Calculated properties

Compound; Space group; Case; Method; Remark; Result; measured
Hg1 I4 Zn1; #15; -; vdW-DF-cx; -; "density 5.64 g/cm3; signed distance to the hull of all other phases (positive above) 1 meV atom⁻¹"; -
Ir2ZnGe; Fm-3m; -; r²SCAN; -; total magnetic moment per atom 0.00 Bohr magnetons per atom; -
C15 NaPt2; Fd-3m; -; r²SCAN; -; "density 12.98 g/cm3; signed distance to the hull of all other phases (positive above) -195 meV atom⁻¹; cohesion energy 4.58 eV/atom; electronic DOS g(E_F) 0.35 per eV per atom"; -
potassium trisulfide; #36; -; r2SCAN+rVV10; -; "density 2.20 g/cm3; signed distance to the hull of all other phases (positive above) -34 meV atom⁻¹; cohesion energy 3.19 eV/atom"; density = 2.1 g/cm³
strontium gallium tantalate; #87; -; r2SCAN+rVV10; -; "conduction-band density of states effective mass 3.15 m0; m*_e along the lightest axis 1.06 m0; maximum directional electron effective mass 1.98 m0; energy separation to the next conduction band at the CBM 0.00 eV; valence-band DOS effective mass 6.55 m0; effective hole mass m_h* along the direction of smallest mass 1.13 m0"; -
ScNi2Si2; I4/mmm; -; r²SCAN; -; "energy width of the hyperbolic regime 0.00 eV; CIELAB chroma 5; CIELAB L* 70; a* 5; CIELAB b* 2; plasma energy (minimum over polarisation directions) 4.44 eV"; -
Al2 Lu3; #127; -; r2SCAN+rVV10; -; E_f -0.34 eV/atom; -
Ge1 Hf1 Ir1; #62; element: Ge; PBEsol, harmonic; -; DFT-PBEsol per-axis ⟨u²⟩^(1/2) of Ge at T = 298 K 0.068 angstrom; -
EuOs4Sb12; Im-3; -; r²SCAN; -; E_f -0.21 eV/atom; -
β-NbPt3; -; -; r²SCAN; -; total magnetic moment per atom 0.00 Bohr magnetons per atom; -
trigonal potassium hexafluorogermanate; -; -; HSE06+D3; -; atomic volume 13.9 Å³/atom; volume = 14.13 Å³/atom (diffraction)
Be1 Cu1 P1; #129; -; r²SCAN; -; total magnetic moment per atom 0.00 Bohr magnetons per atom; -
C1 Sc1 W2; #139; -; r2SCANh; -; density 12.02 g/cm3; -
UO2(SeO3); P21/m; -; r2SCAN+rVV10; -; E_f -2.23 eV/atom; formation enthalpy = -1520 kJ/mol, or -2.251 eV/atom (298.15 K, National Bureau of Standards evaluation of thermochemical measurements)
Ga2 La1 Pd2; #139; -; r²SCAN; -; total magnetic moment per atom 0.00 Bohr magnetons per atom; -
LuMgPd2; Fm-3m; -; PBEsol; -; "density 9.64 g/cm3; electronic DOS g(E_F) 0.48 per eV per atom"; -
rock-salt cesium bromide; -; -; r2SCAN+rVV10; -; total magnetic moment per atom 0.00 Bohr magnetons per atom; -
Ag1 Lu1 S2; #109; -; r2SCAN+rVV10; without LO-TO splitting; highest Γ-point phonon frequency 301 cm^-1; -
Cd2 Ce1 F4 O2; #164; -; HSE06; -; calculated bandgap 3.91 eV; -
Li8 S6 Ti1; #185; -; Boltzmann equation in r2SCAN; -; "fraction of the phonon thermal conductivity carried by interband tunneling at room temperature (r2SCAN BTE) 10 %; Tr(κ_L)/3 (r2SCAN, T = 300 K) 3.7 W/m-K; r2SCAN Boltzmann-transport lattice thermal conductivity anisotropy (highest/lowest direction) at room temperature 1.15; κ_lat along the lowest-conductivity axis (T = 300 K, BTE, r²SCAN) 3.33 W/m-K; average phonon broadening relative to mode frequency at room temperature from the BTE with the r2SCAN functional 2.5 %"; -
ThAsS; P4/nmm; -; r²SCAN; -; atomic volume 22.6 Å³/atom; -
C1 Nb2 Zn1; #194; -; r²SCAN; -; total magnetic moment per atom 0.00 Bohr magnetons per atom; -
H3 Na3 O2; #5; -; r2SCAN, of the electrons alone, at long wavelengths; -; "optical refractive index 1.559; birefringence δ 0.015"; -
Li3 Mg1 Sn4; #123; -; isotropic Eliashberg theory in r2SCAN; -; r2SCAN superconducting transition temperature from isotropic Eliashberg theory 1.2 K; -
B3 C2 Y2; #65; -; r²SCAN; -; calculated bandgap 0.00 eV; -
BaPdTlBi; Cmcm; -; anisotropic Eliashberg theory in PBEsol; -; T_c (aniso. Eliashberg) 1.5 K; -
In1 Li1 O4 Sn1; #74; -; HSE06; -; calculated bandgap 3.93 eV; -
In1 Na1 Sn1 Te4; #82; -; r²SCAN; -; "density 4.67 g/cm3; signed distance to the hull of all other phases (positive above) 7 meV atom⁻¹; cohesion energy 2.76 eV/atom"; -
Hg3 Rb2 Se4; #2; -; G0W0 with spin-orbit coupling; -; calculated bandgap 2.16 eV; -
K3Ba2As3; I-42m; temperature: 300; Boltzmann equation in PET-MAD, on a structure that the potential relaxed and DFT didn't; -; "Tr(κ_L)/3 at room temperature (BTE, ML interatomic potential) 0.76 W/m-K; κ_L along the highest-κ_L direction (BTE, MLIP, 300 K) 0.87 W/m-K; lowest directional lattice thermal conductivity at room temperature from the Boltzmann transport equation with a machine-learning interatomic potential 0.55 W/m-K; ratio of maximum to minimum directional lattice thermal conductivity at room temperature from the Boltzmann transport equation with a machine learning interatomic potential 1.59; directionally averaged lattice thermal conductivity κ_L of the isotopically pure crystal at room temperature from the phonon BTE with an ML potential 0.77 W/m-K; average phonon broadening relative to mode frequency at room temperature from the BTE with a machine-learning force field 2.9 %"; -
As1 Na1 Sn1; #29; -; r²SCAN; -; "effective hole mass m_h* along the direction of largest mass 0.86 m0; energy separation between the highest and second-highest valence bands at the VBM k-point 0.18 eV; closest approach in energy of the next band to the lowest conduction band in the vicinity of the CBM 0.00 eV; closest approach in energy of the top valence band to the next lower band around the VBM 0.00 eV; averaged effective mass of the heavier carrier type (electron or hole) 0.77 m0"; -
Ac2O2Te; P-3m1; -; r2SCAN+rVV10; -; atomic volume 24.8 Å³/atom; -